Compound; Space group; Case; Method; Remark; Result; lab value
tetragonal Fe6GaCd; P4/mmm; -; BEEF-vdW; -; formation enthalpy 0.1 eV per atom; -
tetragonal Ba2Lu2O5; P4/mmm; -; HISS+SOC; -; "computed minimum direct band gap 4.083 eV; G_H 28.52 GPa; Hill Young's modulus E_H 78.72 GPa; elastic modulus C11 159.8 GPa; elastic modulus C12 154.8 GPa; elastic modulus C13 62.12 GPa"; -
rhombohedral Pd2CuSn4; R-3m; -; DFT-PBEsol; without LO-TO splitting; top zone-centre optical mode 223 1/cm; -
monoclinic CuBi2F8; C2/m; -; MS-B86bl; -; max. atomic spin moment m_s 0.779 μ_B; -
tetragonal CrCo2NiN; P4/mmm; -; DFT-PBEsol; -; lowest optical phonon frequency at Γ (imaginary shown as negative) 115.5 1/cm; -
tetragonal SrCa3Mg4; P4/mmm; -; DFT-HSE06; -; lowest optical phonon frequency at Γ (imaginary shown as negative) 43.72 1/cm; -
tetragonal BaMg2Ag3; P4/mmm; -; DFT-r2SCAN; -; "density 6.310 g/cm3; mean nearest-neighbor separation 2.963 angstrom; lattice parameter along the a axis 3.471 angstrom; c-axis lattice parameter 11.13 angstrom; avg. 1NN shell distance (Ag site) 2.917 angstrom"; -
orthorhombic BaCa2Sn4; Immm; -; MACE-MPA-0 (machine-learned potential); -; V/N 33 Å3/atom; -
orthorhombic MgAgZn2Te4; Ama2; -; DFT-HSE06; -; average DOS within approximately ±0.4 eV of the Fermi level 0.346 states/eV per atom; -
monoclinic MoWCoNi2Si4; C2; at 8 GPa; BEEF-vdW; -; average DOS within approximately ±0.4 eV of the Fermi level 0.520 states/eV per atom; -
cubic Au2Ga; Fm-3m; -; WC; -; "average DOS within approximately ±0.2 eV of the Fermi level 0.356 states/eV per atom; mean magnitude of the group velocity on the Fermi surface 12.43 10⁵ m/s"; -
tetragonal VMn2Ge; P4/mmm; under biaxial strain of +2.4% in the (100) plane, other dimensions fixed; DFT-PBEsol; -; magnetization M 0.2 μB/atom; -
orthorhombic TaIr3; Pmmn; -; DFT-HSE06; -; V/N 15 Å3/atom; TaIr3 (Pm-3m): volume 14.70 Å³/atom (diffraction)
hexagonal Ta2AlC; P63/mmc; at 15 GPa; DFT-HSE06; -; V/N 13 Å3/atom; -
Ti4GaC2O; P-6m2; -; r²SCAN+rVV10; -; computed bandgap 0.0 eV; -
InSeF; C2/m; -; SCAN+rVV10; -; formation enthalpy -1.5 eV per atom; -